Calculated properties

Task: estimate the PBEsol result for Br$_6$CsLiSn (space group P312).
Answer: elastic constant C$_{44}$ 5.15 GPa, Γ-point frequency of the computational cell's topmost phonon branch 264.0 cm^-1, ν$_{VRH}$ 0.319, longitudinal wave velocity of the polycrystalline aggregate 2.206 km/s, shear sound speed (polycrystalline) 1.139 km/s and elastic Debye temperature θ$_D$ 114.0 K

Q: What does HLE17 give for Cd$_2$GaNaSe$_4$ (space group I$\bar{4}$)?
A: The conduction-band effective mass is 0.21 m₀.

Task: estimate the PET-OMat-S (machine-learned potential) result for Ag$_2$S$_4$SiZn (space group I$\bar{4}$) (remark: without LO-TO splitting).
Answer: highest Γ-point phonon frequency 470 cm^-1

Task: estimate the r2SCAN result for AgCa$_2$InS$_4$ (space group Cm).
Answer: hole effective mass (harmonic mean over directions) 0.749 m₀

Task: estimate the r2SCAN result for AsAuBa$_2$ (space group Fm$\bar{3}$m).
Answer: theoretical density 7.149 g cm⁻³, average nearest-neighbor distance ⟨d$_{NN}$⟩ 3.455 angstrom, unit-cell parameter a 7.978 angstrom and average Ba-site bond length (8 nearest neighbors) 3.455 angstrom

Task: estimate the revPBE0 result for B$_2$O$_6$PtSr (space group R$\bar{3}$) (P = 8 GPa).
Answer: calculated bandgap energy 4.93 eV

Q: What does HSE06 give for FInO$_3$Se (space group P2$_1$/m)?
A: The hole effective mass (harmonic mean over directions) is 1.520 m₀.

As measured, Hf3Te2 (I4/mmm) has a = 3.684, c = 17.901 Å (cell quoted from ICSD entry 75936).
Q: What does r2SCAN+D3(BJ) give for Hf$_3$Te$_2$ (space group I4/mmm)?
A: The unit-cell parameter a is 3.682 angstrom, the length of lattice vector c is 18.21 angstrom, the theoretical density is 10.64 g cm⁻³, the average nearest-neighbor distance ⟨d$_{NN}$⟩ is 2.937 angstrom, the minimum first-shell distance around Hf is 2.917 angstrom and the longest Hf–X distance (X = first-shell neighbor) is 3.682 angstrom.

Q: What does PET-OMat-S (machine-learned potential) give for alpha-NbPd$_3$ (-1.5% biaxial strain parallel to (110))?
A: The lowest optical-branch frequency at the BZ center (negative for an imaginary mode) is 150.8 cm^-1.

Task: estimate the r2SCAN result for Cl$_2$Tl$_2$Zn (space group I4/mmm) (lattice parameters set to HgTl$_2$Cl$_2$ values) (remark: without LO-TO splitting).
Answer: highest Γ-point phonon frequency 142 cm^-1

Task: estimate the HSEsol result for CoNi$_2$Pt$_5$ (space group I4/mmm).
Answer: total magnetic moment per atom 0.76 μB/atom

Task: estimate the PET-MAD-S 1.6 (machine-learned potential) result for Al$_2$GaInP$_4$ (space group Pmm2).
Answer: mean phonon thermal conductivity κ$_{ph}$ at a temperature of 300 K 29.38 W/m-K and orientation-averaged phonon thermal conductivity at 300 K for isotopically pure material 29.66 W/m-K

Task: estimate the vdW-DF-C09 result for Ni2Co3Pd (space group P-6m2) (-0.5% biaxial strain in the (11-20) plane).
Answer: DOS near E$_F$ (about ±0.2 eV) 1.075 states/eV per atom, spin polarization near the Fermi level -70.15 % and maximum spin magnetic moment on a single atom 1.749 μ_B

Task: estimate the MACE-MPA-0 (machine-learned potential) result for CdHfTa (space group P4/nmm) (remark: doubtful: it relaxed to a cell whose proportions differ from the given one's by over 8%).
Answer: lowest optical-branch frequency at the BZ center (negative for an imaginary mode) 56.26 cm^-1

Task: estimate the MACE-MPA-0 (machine-learned potential) result for Al$_2$C$_3$Ta (space group P$\bar{3}$m1) (+2% biaxial strain parallel to (10$\bar{1}$0)).
Answer: strain energy per atom 8.983 meV per atom and average in-plane stress (tensile positive) 6.601 GPa

Task: estimate the MACE-MPA-0 (machine-learned potential) result for Ge$_3$Ru$_6$SiZn$_2$ (space group I4mm).
Answer: VRH shear modulus G 86.28 GPa, modulus of elasticity (Hill average) 226.7 GPa, Γ-point frequency of the computational cell's topmost phonon branch 271.5 cm^-1, ν$_{VRH}$ 0.314, longitudinal wave velocity of the polycrystalline aggregate 5.641 km/s and shear sound speed (polycrystalline) 2.939 km/s